First-principles data

Task: estimate the evGW0@PBEsol result for Ag2InGaSe4 (I-4).
Answer: calculated band gap 2.3 eV
Experimentally, AgGa0.5In0.5Se2 (alloy, I-42d) has a band gap of 1.4 eV (optical transmission edge).

Q: What does SCAN+rVV10 give for orthorhombic Sc₂Se₂Te (Immm, #71) (+1% biaxial strain in (001), no Poisson relaxation)?
A: The calculated band gap is 1.1 eV.